DFT results

| Formula | Symmetry | System | experiment | Method | Result |
|---|---|---|---|---|---|
| Zr5Ti3N8 | P4/mmm | - | - | r2SCAN | lattice parameter along the a axis 3.171 Å; lattice constant c 17.83 Å |
| HfTaSe | P4/nmm, #129 | two-dimensional (2D) nanosheet, N = 3 layers | - | HSE06+D3(BJ) | electron work function 4.01 eV |
| PdPb2 | I4/mcm | (100) surface, 10.3 Å film | bulk PdPb2 (I4/mcm): band gap = 0 eV (a metal, no gap) | HSE06 | computed band-gap energy 0.00 eV |
| RhPt2Sn4 | R-3m | (10-11) surface, 10.9 Å film | - | HSE06 | electron work function 4.30 eV |